First-principles data

Experimentally, unstrained MoS2 (R3m) has a volume of 17.68 Å³/atom (diffraction). Calculations on rhombohedral molybdenum disulfide ((0001) in-plane biaxial strain of +0.75%) with GFN1-xTB (tight binding) (remark: doubtful: it relaxed to a cell whose proportions differ from the given one's by over 8%) yield a cell volume per atom of 18.0 Å³/atom.

With MACE-MPA-0 (machine-learned potential), we obtain for Cr4GaAlC2 (P-6m2) a cell volume per atom of 11.1 Å³/atom.

With LDA+U, we obtain for K2AuCuO4 (Amm2) (remark: doubtful: it relaxed to a cell whose proportions differ from the given one's by over 8%) a cell volume per atom of 16.9 Å³/atom.

Calculations on Ge<sub>5</sub>Si<sub>3</sub> (Cm) (under uniaxial strain of -3% in the [010] direction) with DFT-PBE yield a cell volume per atom of 22.0 Å³/atom.

Measurements on ZnO (P63mc) find a volume of 11.90 Å³/atom (293 K, diffraction). With PET-OMAD-S+D3(BJ) (machine-learned potential), we obtain for zinc-blende ZnO a cell volume per atom of 11.6 Å³/atom.

Calculations on PtCu<sub>3</sub> (R-3m) with PET-OMat-S (machine-learned potential) yield a cell volume per atom of 13.0 Å³/atom.

When unstrained SiC (P3m1) is measured, the volume is 10.33 Å³/atom (diffraction). Calculations on 21R-SiC (R3m) (-0.75% uniaxial strain along [0001]) with DFT-PBEsol yield a cell volume per atom of 10.3 Å³/atom.

Calculations on Pt<sub>2</sub>GaBi (Pmmn) with rev-vdW-DF2 yield a cell volume per atom of 20.5 Å³/atom.

Calculations on ilmenite-type magnesium metastannate ((0001) in-plane biaxial strain of -1%) with WC yield a cell volume per atom of 11.5 Å³/atom.

In experiments on unstrained TiN (Fm-3m), the volume is 9.49 Å³/atom (diffraction). With optB88-vdW, we obtain for rock-salt titanium nitride ((001) in-plane biaxial strain of +1.5%) a cell volume per atom of 9.8 Å³/atom.

With r²SCAN+rVV10, we obtain for Al<sub>2</sub>InGaSe<sub>6</sub> (R3) (pressure: 6 GPa) a cell volume per atom of 20.5 Å³/atom.

Calculations on HfTiSi4 (Amm2) with MACE-MPA-0 (machine-learned potential) yield a cell volume per atom of 15.2 Å³/atom.

With DFT-PBE, we obtain for Ga7P4Sb3 (Cm) (-1.5% biaxial strain in the (001) plane) a cell volume per atom of 23.9 Å³/atom.

Calculations on MoSSe (P-6m2) with PBE+D3(BJ) yield a cell volume per atom of 18.4 Å³/atom.

Calculations on BaSrO4 (I422) with DFT-PBEsol yield a cell volume per atom of 14.9 Å³/atom.

With SevenNet-0 (machine-learned potential), we obtain for Sr<sub>2</sub>RuTaO<sub>6</sub> (P4/mmm) ((001) in-plane biaxial strain of -0.8%) a cell volume per atom of 13.0 Å³/atom.